DFT results

Formula & Space group & Functional & Result & experiment \\
\hline
Al2AuCu6 & P-1 & r2SCAN & average Bader charge of Cu -0.30 e; average Bader charge of Au -1.52 e; average Bader charge of Al 1.66 e & - \\
VSb3P6O24 & R3 & r2SCAN+U & electron DOS effective mass 0.70 m₀; N_c at room temperature 1.5e+19 cm⁻³; spacing of the two lowest conduction bands in the spin channel of the CBM 0.11 eV; E_CBM(opposite spin) − E_CBM 0.01 eV; valence-band density-of-states effective mass 20 m₀; hole effective density of states (Nv) at room temperature 2.3e+21 cm⁻³ & - \\
Ru2NiYC & P4/mmm & r2SCAN & resistivity–mean free path product along the worst axis 42.8 ×10⁻¹⁶ Ω m²; spin polarisation of the current -35 % & - \\
TiLaAs & P4/nmm & r2SCAN & absorptive part of the interband relative permittivity at 0.5 eV 37; absorptive part of the interband relative permittivity at 0.75 eV 33; absorptive part of the interband relative permittivity at 1 eV 31; absorptive part of the interband relative permittivity at 1.25 eV 26; absorptive part of the interband relative permittivity at 1.5 eV 21; absorptive part of the interband relative permittivity at 2 eV 13 & - \\
MgBaGe & P2_13 & r2SCAN & average volume per atom 32.0 Å3/atom & MgBaGe (P4/nmm): volume 28.42 Å³/atom (diffraction) \\
PaMnO5 & C2/c & r2SCAN & nearest-neighbour bond length d(Mn–O) 1.86 Å; nearest-neighbour bond length d(Pa–O) 2.03 Å & - \\
Zn4Rh2Ba3 & C2/m & r2SCAN & unscreened Drude ħω_p 2.75 eV; smallest eigenvalue of the unscreened plasma frequency tensor 2.32 eV; ħω of the lowest plasmon 9.68 eV; plasmonic quality factor −ε_1/ε_2 at 633 nm 0.21; solar absorptance of an opaque sample 42 %; luminous transmittance T_lum for a 10 nm thin film 30 % & - \\
KBi3O4Cl2 & Amm2 & r2SCAN shifted to the HSE06 gap with spin–orbit coupling & long-wavelength index of refraction 2.16; high-frequency relative permittivity 4.65; real part of the complex refractive index at 589 nm 2.25; double refraction at long wavelengths 0.174; birefringence at 589 nm 0.202; Abbe number (ν_d) 17 & - \\